Simulation summary

DFT (PBEsol) run on SiGe (R-3m) finished: cell parameter a = 3.928 Å, length of lattice vector c = 19.27 Å
revTPSS run on InAlSe₂ (indium aluminum selenide), 2D form finished: m_e* = 0.60 m_0
SevenNet-l3i5 (machine-learned potential) run on Na₃N (sodium nitride) (P6/mmm), (112̄0) slab, slab thickness = 8.9 Å finished: specific surface energy = 0.22 J/m2
rev-vdW-DF2 run on Cd₃S₂Te (P3̄m1) finished: DOS near E_F (about ±0.2 eV) = 0.192 states/eV per atom
optB88-vdW run on MnP-type TeZr, (100) slab, slab thickness = 3.7 Å (remark: doubtful: it includes the strain energy of another functional's geometry) finished: specific surface energy = 1.35 J/m2
PET-OMAD-S (machine-learned potential) run on As₄Ga₃In₂P (R3m) finished: compression modulus = 61 GPa
DFT (PBE) run on bcc Fe (Im-3m) finished: DOS near E_F (about ±0.4 eV) = 0.921 states/eV per atom, spin polarisation in the vicinity of the Fermi level = 28.15 %, maximum atom-resolved spin moment = 2.279 Bohr magnetons [observed: ordered moment 2.2 μB (for Fe, neutron scattering)]
r2SCAN meta-GGA run on CdHgSeTe (P3m1), (112̄0) slab, slab thickness = 9.1 Å finished: specific surface energy = 0.16 J/m2
MACE-MPA-0 (machine-learned potential) run on Cd₃GeS₄ (R3m) finished: c44 = 18.31 GPa, max. Γ phonon freq. (computed cell) = 236.1 cm⁻¹, mixing energy relative to GeS and CdS in the R3m structure = -7.234 meV per atom, Hill-averaged Poisson ratio = 0.335, longitudinal sound velocity v_l (polycrystalline) = 3.900 km/s, S-wave velocity of the polycrystalline material = 1.942 km/s
revTPSS run on K2NiF4-type MnO₄Sr₂ finished: maximum atom-resolved spin moment = 2.627 Bohr magnetons [observed: ordered moment 2.42 μB (K2NiF4 type, for Mn, along c, neutron diffraction)]
DFT-LDA run on Co₂Pd intermetallic (P6̄m2) finished: DOS near E_F (about ±0.4 eV) = 1.081 states/eV per atom, spin polarisation in the vicinity of the Fermi level = -59.97 %, maximum atom-resolved spin moment = 1.859 Bohr magnetons
DFT (PBE) run on wurtzite InN, (112̄0) slab, slab thickness = 3.6 Å finished: E_vac − E_VBM = 5.43 eV
WC run on O₆Si₂Ti (C2/c), (001) slab, slab thickness = 10.1 Å (remark: doubtful: it includes the strain energy of another functional's geometry) finished: specific surface energy = 1.88 J/m2
DFT (PBEsol) run on ScAlN₂ (scandium aluminum nitride) (P4/mmm) finished: calculated bandgap = 0.60 eV
DFT (PBE) run on HfZrS4 (P2/m), sheet, 1 layer finished: calculated min. direct gap = 1.153 eV
PBE+D4 run on 2H-CuInO₂ (P6₃/mmc) finished: calculated bandgap = 0.25 eV
PET-OMat-S (machine-learned potential) run on Ta₂PdS₆ (tantalum palladium sulfide) (C2/m), neutral palladium-on-tantalum antisite defect, 27-atom supercell, referenced to the pure elements (remark: doubtful: it includes the strain energy of another functional's geometry) finished: formation enthalpy = 4.28 eV
DFT-LDA run on ThPd₂Si₂ (thorium palladium silicide), (100)-cut slab, t ≈ 10 Å, outermost Pd atoms replaced with Ni finished: DOS near E_F (about ±0.2 eV) = 0.724 states/eV per atom
DFT-LDA run on TaNb₃ intermetallic (Fm3̄m) finished: DOS near E_F (about ±0.2 eV) = 1.518 states/eV per atom, mean Fermi speed = 5.207 10⁵ m/s
DFT (PBEsol) run on CNNb₂ (R3̄m), (101̄0) slab, slab thickness = 3.6 Å finished: mean distance to the closest neighbouring atom = 2.053 Å, geometric slab thickness excluding atomic radii = 2.236 Å, minimum atomic pair distance r_min = 1.990 Å
DFT (PBEsol) run on CGeSi₆ (Pm), arsenic atom occupying a germanium lattice site, 1/4 substitution finished: DOS near E_F (about ±0.4 eV) = 0.151 states/eV per atom
DFT (PBEsol) run on LiCuBi2O6 (R32) (remark: doubtful: it includes the strain energy of another functional's geometry) finished: mixing energy relative to LiBiO₃ and CuBiO₃ in the R3̄c structure = -4.756 meV per atom
PET-MAD-S 1.6 (machine-learned potential) run on Cs₂F₂GaH₄Li (C2/m) finished: heat of formation = -1.20 eV/atom
DFT (PBE) run on AlInN₇Sc₄Y (Imm2) finished: volume = 11.9 Å³/atom
DFT-LDA run on TlAlF₄ (thallium aluminum fluoride) (I4/mcm), neutral thallium vacancy defect, 24 atoms/cell (remark: doubtful) finished: net spin magnetization integrated over the cell = 0.263 Bohr magnetons, maximum atom-resolved spin moment = 0.057 Bohr magnetons
SCAN run on C₂Ge₂SiSn₃ (P3m1) (remark: doubtful: it includes the strain energy of another functional's geometry) finished: heat of formation = 0.56 eV/atom
DFT (PBEsol) run on FHfN (F4̄3m), (110) slab, slab thickness = 9.1 Å finished: calculated bandgap = 3.13 eV
DFT-LDA run on HSi₃, 2D form, Cl substitution at the outermost H sites finished: calculated min. direct gap = 1.076 eV
r2SCAN meta-GGA run on ilmenite (FeO₃Ti), neutral native iron interstitial, 40-atom supercell, referenced to the pure elements (remark: doubtful: it includes the strain energy of another functional's geometry) finished: formation enthalpy = 2.96 eV
PET-OMat-S (machine-learned potential) run on SnGe₃ (tin germanide) (P6₃mc), indium atom occupying a germanium lattice site (next to 3 Ge and 1 Sn), 1/24 substitution finished: ΔE_sub = 0.30 eV
DFT (PBEsol) run on BaO₆SrTe₂ (Pm) (remark: doubtful) finished: directionally averaged hole effective mass (harmonic mean) = 0.658 m_0
Stillinger-Weber (force field) run on CdHgSTe (P3m1) finished: volume = 29.1 Å³/atom